Ta2NbC2 (C2/c); r²SCAN; bulk modulus: 255 GPa
(310)-oriented ordered CaTe₀.₂₅S₀.₇₅ surface (Pm3̄m, no. 221); r²SCAN; surface energy: 0.5 J/m2
La2GeCl2 (P-3m1); r²SCAN; shear modulus: 16 GPa; Young's modulus: 39 GPa
Sc₂Te (Pnma, no. 62); r²SCAN; width of the hyperbolic range of photon energy: 0.00 eV; chroma C*: 8; lightness L*: 69; redness a*: 2; yellowness b*: 8; least plasma energy over polarisations: 1.10 eV
MgZn₂S₃ (Cmc2₁, no. 36), temperature: 300, grain: 20, mass of: Mg, mass: 9.0; Boltzmann equation in r2SCAN, with Mg's mass set to 9; mean lattice thermal conductivity at 300 K by the Boltzmann equation in r2SCAN, with one element's mass changed: 14.26 W/(m K); lattice thermal conductivity in its best direction at 300 K by the Boltzmann equation in r2SCAN, with one element's mass changed: 15.49 W/(m K); lattice thermal conductivity in its worst direction at 300 K by the Boltzmann equation in r2SCAN, with one element's mass changed: 13.24 W/(m K); ratio of the best direction's lattice thermal conductivity to the worst's at 300 K by the Boltzmann equation in r2SCAN, with one element's mass changed: 1.17; mean lattice thermal conductivity with one isotope of each element at 300 K by the Boltzmann equation in r2SCAN, with one element's mass changed: 14.80 W/(m K); mean width of the phonons, as a share of their frequency, at 300 K by the Boltzmann equation in r2SCAN, with one element's mass changed: 1.05 %
ordered ZnTe₀.₅Se₀.₅ (R3m, no. 160), start: r²SCAN; GW (G0W0@r2SCAN); calculated band gap: 1.8 eV; vs measured: ZnTe0.5Se0.5 (alloy, F-43m): band gap = 2.3 eV
germanium ditelluride (I4̄2d, no. 122); r2SCAN+rVV10; density: 5.36 g/cm³; energy above competing phases: 25 meV/atom; cohesive energy: 3.04 eV/atom
(102)-oriented NbCoB₂ surface (Pnma, no. 62); r²SCAN; surface energy: 3.3 J/m2
Nb₂BN (Cmcm, no. 63); r²SCAN; net magnetic moment: 0.0 μB/atom
AgAlSnTe4 (I-4); HSE06; lattice thermal conductivity in its best direction at 300 K by the Boltzmann equation in HSE06: 2.54 W/(m K)
(111)-oriented Hf₄O surface (Cmce, no. 64); r²SCAN; surface energy: 2.2 J/m2
Tm₃NiSi₃ (C2/m, no. 12); r²SCAN; formation energy: -0.9 eV/atom
NaInSn₂ (P2₁2₁2₁, no. 19); r²SCAN; volume: 30 Å³/atom
Ca₂CdSe₃ (Cc, no. 9); HSE06; calculated least direct gap: 3.27 eV
Ag₂Ga₂TeSe₃ (C2, no. 5); r2SCAN+rVV10; density: 5.79 g/cm³; energy above competing phases: 12 meV/atom; cohesive energy: 3.33 eV/atom
Ag₂HgGeTe₄ (I4̄, no. 82); Boltzmann equation in r2SCAN; share of the lattice thermal conductivity that is tunnelling between modes at 300 K by the Boltzmann equation in r2SCAN: 15.58 %; mean width of the phonons, as a share of their frequency, at 300 K by the Boltzmann equation in r2SCAN: 6.78 %
InSbSe3 (P21/m), (10-1) surface; r2SCAN+rVV10; surface energy: 0.3 J/m2
Zr4AuIn3 (P4/mmm); r²SCAN; bulk modulus: 110 GPa
CdGaPS (P3m1); DD-RSH-CAM with spin-orbit coupling; calculated excess of the least direct gap over the band gap by DD-RSH-CAM: 0.00 eV
BeSiP₂ (I4̄2d, no. 122); HSE06; volume: 17 Å³/atom
TmTaB₄ (P6/mmm, no. 191); r²SCAN; width of the hyperbolic range of photon energy: 0.00 eV; chroma C*: 3; lightness L*: 77.4; redness a*: 1; yellowness b*: 3; least plasma energy over polarisations: 3.75 eV
Mg₂ZnSe₂S (Cmc2₁, no. 36); r²SCAN; electronic permittivity by r2SCAN: 4.62
Sc3Hf2Sb3 (P63/mcm); r2SCAN+rVV10; ratio of the second-greatest to the greatest of the three principal plasma energies: 0.66; share of sunlight that a flat surface absorbs: 49 %; transmittance of daylight through a film 10 nm thick: 35 %; plasmonic quality −ε1/ε2 at 633 nm: 0.00; reflectance at 633 nm: 43 %; contrast of the reflectance between polarisations at 633 nm: 1 points
Sc₅GeTe₅ (C2/m, no. 12); r²SCAN; density: 5.31 g/cm³; energy above competing phases: 20 meV/atom; cohesive energy: 4.56 eV/atom; states at Fermi level: 0.28 per eV per atom
(213̄1)-oriented ordered In₁.₅Ga₀.₅O₃ surface (R3̄, no. 148); r²SCAN (remark: may be polar); surface energy: 1.2 J/m2
TlFeMo2O8 (P-3m1); HSE06; calculated band gap: 3.9 eV
GaGeSe (R3̄m, no. 166); HSE06; complexity factor of the electrons in HSE06: 0.9; electron mass in HSE06, in the lightest direction: 0.11 mₑ; electron mass in HSE06, in the heaviest direction: 0.13 mₑ; least vertical distance from the electrons' band to the next, near its edge, in HSE06: 1.02 eV; assured complexity factor of the electrons in HSE06: 0.9; assured density-of-states mass of the electrons in HSE06: 0.12 mₑ
Ga₄SnSb₂S (I4̄2m, no. 121); r2SCAN+rVV10; lattice thermal conductivity in its best direction at 300 K by the Boltzmann equation in r2SCAN: 9.90 W/(m K)
CaUPt₂Ge₂ (Pmn2₁, no. 31); r²SCAN; volume: 20 Å³/atom
TlCuZrS₃ (Cmcm, no. 63); r²SCAN; net magnetic moment: 0.0 μB/atom
Mn3TeO6 (R-3); HSE06; calculated band gap: 2.7 eV; vs measured: optical gap = 2.6 eV (from a plot for an indirect gap, at room temperature, by diffuse reflectance, on a powder)
NdFe₂Ge₂ (I4/mmm, no. 139); Meep, on r2SCAN; wire-grid extinction ratio at 365 nm: 25.9 dB; wire-grid transmittance at 365 nm: 66 %